CsHoZnTe3 (Cmcm): theory against experiment

Volume
- calculated, PBE0: 36.85 Å³/atom
- calculated, PBE: 37.39 Å³/atom
- calculated, AM05: 35.9 Å³/atom
- calculated, PBEsol: 34.69 Å³/atom
- calculated, LDA: 32.96 Å³/atom
- calculated, HSE06: 36.93 Å³/atom
- calculated, r²SCAN: 36.56 Å³/atom
- calculated, optB86b-vdW: 35.07 Å³/atom
- calculated, BLYP: 40.61 Å³/atom
- calculated, LAK: 37.9 Å³/atom
- calculated, HSEsol: 35.06 Å³/atom
- calculated, r2SCAN+D4: 35.86 Å³/atom
- calculated, vdW-DF2: 39.42 Å³/atom
- calculated, r2SCAN+D3: 35.39 Å³/atom
- lab: 35.31 Å³/atom (153 K, diffraction)

Density
- calculated, r2SCAN+rVV10: 5.86 g/cm³
- calculated, r²SCAN: 5.64 g/cm³
- calculated, HSE06: 5.59 g/cm³
- calculated, PBE: 5.52 g/cm³
- lab: 5.847 g/cm³ (orthorhombic, 153 K, calculated from X-ray cell)

Band gap
- calculated, r2SCAN+U, with Ho³⁺ and U = 5 eV, on the r2SCAN+rVV10 structure: 1.62 eV
- lab: 2.12 eV (orthorhombic, approximate)